We ran GGA-PBE on NbWSi₄ (space group C2/m) and found that its mean atomic volume is 14.2 Å^3/atom.
We ran GGA-PBEsol on PtCu₂Al₃ (space group P4/mmm) and found that its mean atomic volume is 13.5 Å^3/atom.
We ran GGA-PBEsol on Sc₃GaN₄ (space group R3̄m) (+1.5% [112̄0] uniaxial strain) and found that its c lattice constant is 60.38 Å, its D_calc is 4.995 g/cm^3, its mean NN distance is 2.178 Å, its minimum first-shell coordination distance d_min of Sc is 2.200 Å, its longest Sc–X distance (X = first-shell neighbor) is 2.244 Å and its strain averaged over the two transverse directions is -0.345 %.
When InGaTe₂ (space group P6̄m2) is calculated with PBE+D3(BJ) (remark: doubtful: the gap is so narrow that the bands may be crossed or inverted), the theoretical smallest valence-to-conduction band gap at the same k-point is 0.288 eV.
We ran BKS (force field) on low quartz (SiO₂) and found that its mean atomic volume is 12.7 Å^3/atom. Experiment gives it a volume of 12.57 Å³/atom (diffraction).
We ran GGA-PBE on NaTi₄BiO₈ (space group R3m) and found that its cell length a is 5.987 Å, its c lattice constant is 16.59 Å, its D_calc is 5.335 g/cm^3 and its mean NN distance is 2.012 Å.
When Fe2Co3Pt (space group Cmmm) (+1.6% biaxial strain in the (100) plane) is calculated with GGA-PBEsol, the DOS near EF (about ±0.2 eV) is 0.900 states/eV per atom, the spin polarisation of the electronic states near the Fermi level is -65.80 %, the largest local spin magnetic moment μ_spin is 2.749 μB and the average in-plane normal stress (+ tensile, − compressive) is 6.480 GPa.
When a 2D form of TaS₂ (both in-plane lattice constants changed by +2%) is calculated with LDA, the DOS near EF (about ±0.2 eV) is 0.806 states/eV per atom.
We ran GGA-PBEsol on YSn₃ (space group Fm3̄m) and found that its mean atomic volume is 26.6 Å^3/atom.
We ran LDA on RuNiCu (space group P3m1) (in the unit cell of CoNiCu) and found that its DOS near EF (about ±0.2 eV) is 0.993 states/eV per atom.
When SnCu (space group R3̄m) (in the unit cell of AlCu) is calculated with GGA-PBEsol, the DOS near EF (about ±0.2 eV) is 0.273 states/eV per atom.
We ran GGA-PBE on RbKDy₂S₄ (space group C2/m) ((001) in-plane biaxial strain of -3%) and found that its mean atomic volume is 25.9 Å^3/atom.
We ran vdW-DF-cx on Ni₉In₃C (space group P4/mmm) (remark: doubtful: it includes the strain energy of another functional's geometry) and found that its heat of formation is -0.05 eV/atom.
We ran LDA on GaSc₃O₆ (space group R3) and found that its theoretical band gap is 4.35 eV.
When Sr2HfTiO6 (space group Amm2) is calculated with GGA-PBEsol (remark: without LO-TO splitting), the highest-frequency Γ mode without LO–TO splitting is 782 cm^-1.
When MnS2 (space group Pa-3) is calculated with LDA (remark: doubtful: it includes the strain energy of another functional's geometry), the heat of formation is -0.73 eV/atom. In experiments on MnS2 (hauserite, Pa-3), the formation enthalpy is -223.8 kJ/mol, or -0.7732 eV/atom (298.15 K).
We ran r²SCAN on In₂CO (space group P3m1) and found that its electronic DOS g(EF) is 0.181 states/eV per atom and its Fermi velocity averaged over the Fermi surface is 4.306 10⁵ m/s.
We ran MACE-MPA-0 (machine-learned potential) on Co₄AlGe₃ (space group R3) and found that its heat of formation is -0.31 eV/atom.
We ran GGA-PBE on a 2D form of SnSSe and found that its average in-plane Young's modulus of the sheet is 59.61 N/m.
When Na₂ClI (space group Amm2) is calculated with rev-vdW-DF2 (remark: doubtful), the directionally averaged hole effective mass (harmonic mean) is 0.850 m_0.
We ran r²SCAN on In₂GaAs₃ (space group P3m1) and found that its cell length a is 4.217 Å, its c lattice constant is 10.36 Å, its D_calc is 5.455 g/cm^3 and its mean NN distance is 2.547 Å.
We ran HSE06@PBE on AgAlO₂ (space group R3̄m) and found that its theoretical smallest valence-to-conduction band gap at the same k-point is 3.693 eV.
We ran GGA-PBE on PbP (space group P4/mmm) (remark: doubtful) and found that its Fermi velocity averaged over the Fermi surface is 10.64 10⁵ m/s.
When Ga5AlP2As4 (space group R3) (at 6 GPa) is calculated with r²SCAN, the theoretical smallest valence-to-conduction band gap at the same k-point is 1.619 eV.
We ran WC on LaAu (space group Cmcm) (under 2 GPa) and found that its mean atomic volume is 25.7 Å^3/atom.
When Nb₄CAs₃ (space group P3m1) is calculated with GGA-PBE, the DOS near EF (about ±0.4 eV) is 0.516 states/eV per atom.
We ran GGA-PBE on IrCu (space group P-6m2) (+2.25% biaxial strain in the (0001) plane, other dimensions held) and found that its DOS near EF (about ±0.2 eV) is 1.354 states/eV per atom, its Fermi velocity averaged over the Fermi surface is 2.691 10⁵ m/s and its total energy per atom referenced to zero strain is 21.92 meV per atom.
When SnSi₃CGe₃ (space group Pmm2) ((001) in-plane biaxial strain of -3.6%) is calculated with PBEsol+D3(BJ), the theoretical band gap is 0.00 eV.
We ran revPBE on Hf3TiO8 (space group P-4m2) and found that its theoretical band gap is 2.39 eV.
When HfGeO₄ (space group Cmmm) (+1.5% [010] uniaxial strain) is calculated with revPBE, the theoretical band gap is 1.42 eV.
When PdNi₃Si₄ (space group Pm) (+1% [001] uniaxial strain) is calculated with GGA-PBEsol, the longest Si–X distance (X = first-shell neighbor) is 2.745 Å and the strain averaged over the two transverse directions is -0.340 %.
We ran r2SCAN+rVV10 on InBi (space group P4/nmm) and found that its mean atomic volume is 30.4 Å^3/atom. When it is measured, the volume is 29.88 Å³/atom (diffraction).